## KAu₂P (I4̄2d, No. 122)
MGGAC results
hole effective mass m_h* harmonically averaged over directions: 0.321 mₑ

## beta-TeO₃, -1.6% uniaxial strain along [0001]
SG4 results
calculated energy band gap: 1.42 eV
measured: unstrained TeO3 (R-3c): optical gap 3.1 eV (at an unstated temperature, by diffuse reflectance)